RbKS (Pnma) by rVV10 → calculated band gap 2.03 eV
Cs2Sb2Al2O7 (P-3m1) by rSCAN → calculated band gap 4.02 eV
FrNaH₂ (P4/nmm) by hybrid DFT (HSE06) → calculated band gap 3.45 eV
Al3GaSe2S2Te2 (P1) by DFT (r2SCAN) → calculated band gap 2.20 eV
Nb₃Cu₂ (110) surface (I4/mmm), 4.6 Å thick film by DFT (r2SCAN) → calculated band gap 0.00 eV
Ca₂N₂I (010) surface (C2/c), 8.1 Å thick film by hybrid DFT (HSE06) → calculated band gap 1.61 eV
Sn₂Te₅ (100) surface (C2/m), 11.7 Å thick film by TM → calculated band gap 0.93 eV
Hf₆Sn₂Ge, film with its surfaces parallel to the (10-10) planes, ≈13-Å-thick layer with the outermost Sn substituted by Pb, indices in the ordered crystal's lattice basis by HISS → calculated band gap 0.00 eV
VNbO₄ (010) surface (C2/c), 10.0 Å thick film by HSE12 → calculated band gap 3.06 eV
BaAlSiH (P3m1) by DFT (r2SCAN) → calculated band gap 0.97 eV
Th₂Pd₂In (100) surface (P4/mbm), 7.8 Å thick film by HSE03 → calculated band gap 0.00 eV
CrPdPt2 (P4/mmm) by DFT-LDA → calculated band gap 0.00 eV
Ni₂Sn₃ (0001) surface (P6₃/mmc), 12.4 Å thick film by hybrid DFT (HSE06) → calculated band gap 0.00 eV
Cr3N2, (0001) film, about 7 Å thick, with P for the outermost N by hybrid DFT (HSE06) → calculated band gap 0.00 eV
Ni₄Zn (110) surface (I4/m), 3.9 Å thick film by hybrid DFT (HSE06) → calculated band gap 0.00 eV
CaHg, film with its surfaces parallel to the (110) planes, ~10 Å thick, outermost Hg replaced by Zn by DFT (PBEsol) → calculated band gap 0.00 eV
BaIr₂As₂ (101) surface (I4/mmm), 15.4 Å thick film by DFT (PBEsol) → calculated band gap 0.00 eV
SnS₂ (Pa-3) by DFT (r2SCAN) → calculated band gap 0.00 eV [observed: SnS2 (P-3m1): band gap = 2.2 eV (298 K, direct)]
ordered LaGa₀.₈Al₀.₂ (101) surface (P4/mmm), 14.6 Å thick film by DFT (r2SCAN) → calculated band gap 0.00 eV
SrPdSb (11-20) surface (P6₃/mmc), 11.2 Å thick film by HISS → calculated band gap 0.00 eV
MoRu₇ (11-20) surface (P-6m2), 5.4 Å thick film by DFT (r2SCAN) → calculated band gap 0.00 eV
CaYAl₂Si₂ (C2/m) by DFT (r2SCAN) → calculated band gap 0.00 eV
infinite-layer SrCuO₂ by PBEsol+DMFT → calculated band gap 0.00 eV [observed: SrCuO2 (Cmcm): optical gap = 1.42 eV (roughly, for light polarised along the Cu–O chains, at 300 K, by optical absorption and photoreflectance, on a single crystal)]
Ta₂Nb₃Au (Cmmm) by hybrid DFT (HSE06) → calculated band gap 0.00 eV
CrRh (P4/mmm), (110) surface, 7.4 Å film by HISS → calculated band gap 0.00 eV
ordered Cd₀.₅Zn₀.₅Te (Pmc2₁) by HSE12s → calculated band gap 1.86 eV
Ba₃Mg₂As₄ (010) surface (C2/m), 6.8 Å thick film by hybrid DFT (HSE06) (remark: doubtful: the gap is so narrow that the bands may be crossed or inverted) → calculated band gap 0.10 eV
V4ZnGeC2 (P-6m2), (11-20) surface, 7.3 Å film by hybrid DFT (HSE06) → calculated band gap 0.00 eV
CsHg₂GaSe₄, film with its surfaces parallel to the (001) planes, around 9 Å in thickness, indices relative to the ordered structure's axes by hybrid DFT (HSE06) → calculated band gap 2.63 eV
ordered BiSbS₁.₅Te₁.₅ (P2/m), 2D sheet, 2 ML by DFT-LDA → calculated band gap 0.18 eV
IrCoCuAl (110) surface (F-43m), 8.2 Å thick film by DFT (PBEsol) → calculated band gap 0.00 eV
ordered Si₀.₅Ge₀.₅ (001) surface (Pmma), 16.6 Å film with H-terminated surfaces by DFT (r2SCAN) → calculated band gap 0.99 eV [observed: Si0.5Ge0.5 (alloy, amorphous): optical gap = 1.43 eV (film, hydrogenated a-Si,Ge:H, about 50 at.% Ge, magnetron sputtered, Tauc plot)]